Computed values

In experiments on AgSbS2 (C2/c), the volume is 23.17 Å³/atom (diffraction). PBEsol gives silver antimony disulfide (AgSbS2) (R3m) an atomic volume of 22.8 A^3/atom. Experimentally, unstrained NbO2 (I41/a) has a volume of 11.72 Å³/atom (diffraction). PBE+D3(BJ)-ATM gives NbO2 (I41/amd) (-1% biaxial strain in the (001) plane) an atomic volume of 11.6 A^3/atom. Experiment gives GaN (P63mc) a volume of 11.52 Å³/atom (diffraction). PET-OMAD-S (machine-learned potential) predicts that zinc-blende GaN (F-43m) has an atomic volume of 11.4 A^3/atom. PET-OMAD-S (machine-learned potential) predicts that alpha-tungstia (P4/nmm) has a ΔE (vs. Pm-3m phase) of -16.58 meV per atom.